Simulation summary

[PBE] HfNb2VC4 (R3m), (11-20) surface, 6.3 Å film: surface energy = 3.0 J/m2
[PBEsol] In₂GaAlO₄ (P3̄m1, No. 164), neutral Ga-site vacancy (V(Ga)), 32-site supercell: mean outward shift of the defect site's first shell of neighbours = 0.144 Å, largest shift of a host atom = 0.146 Å
[PBE] α-copper indium selenide (remark: doubtful): elastic constant C44 = 29.87 GPa, Poisson's ratio (Hill average) = 0.325, longitudinal speed of sound in a polycrystal = 3.853 km/s, transverse speed of sound in a polycrystal = 1.961 km/s, elastic Debye temperature = 222.5 K [lab value: Poisson's ratio 0.35 (polycrystal, 295 K, from pulse-echo speeds of sound), longitudinal speed of sound 4.143 km/s (polycrystal, 295 K, ultrasonic pulse-echo), transverse speed of sound 2.1 km/s (diamond-like, literature experiment), Debye temperature 221.9 K (chalcopyrite)]
[PBE] MnCoPtNi (Pmm2), (110) surface, 4.3 Å film: work function = 4.8 eV